Computed values

compound	space group	system	experimental value	functional	remark	result
SbNbAs2Cl2	P-6m2	-	-	PBE+D3(BJ)	doubtful	mean nearest-neighbour (NN) spacing 2.801 Å; lattice parameter along the a axis 3.120 Å; unit-cell parameter c 14.80 Å; avg. NN distance at the Sb site (12 neighbors) 3.094 Å
InAlNAs	R3m	-	-	optB88-vdW	-	calculated band-gap energy 0.0 eV
cubic Ba2BiTaO6	Fm-3m	+1.6% equibiaxial strain in (001), other strain components zero	-	GGA-PBE	-	mean nearest-neighbour (NN) spacing 2.263 Å; min. Ta–1NN distance 2.003 Å; distance from Ta to its farthest first-shell neighbor 2.023 Å
sodium lead tin oxide Na2PbSnO4	P-6m2	under an applied pressure of 5 GPa	-	GGA-PBE	-	lattice parameter along the a axis 3.938 Å; unit-cell parameter c 9.207 Å; mass density 5.854 g cm⁻³; mean nearest-neighbour (NN) spacing 2.162 Å; min. Pb–1NN distance 2.274 Å; distance from Pb to its farthest first-shell neighbor 2.274 Å
copper aluminum oxide CuAlO2	P3m1	-	-	revTPSS	doubtful: it includes the strain energy of another functional's geometry	heat of formation -1.6 eV atom⁻¹
Fe-Pt-Ni compound FePt2Ni	P4/mmm	+1% (110) biaxial strain	-	GGA-PBEsol	doubtful	D(E) averaged from about 0.2 eV below to about 0.2 eV above E_F 0.823 states/eV per atom; average electron speed at the Fermi level 3.336 10⁵ m/s
gallium aluminum nitride GaAl2N3	P3m1	ordered P3m1 structure with 33% unlike-atom pairs	GaAl2N3 (alloy, P63mc): band gap 4.87 eV (film, optical transmittance and reflectance)	LDA	-	calculated band-gap energy 3.3 eV
AgCu2Sn	R-3m	at 4.5 GPa	-	SevenNet-l3i5 (machine-learned potential)	-	V/N 16 Å³ per atom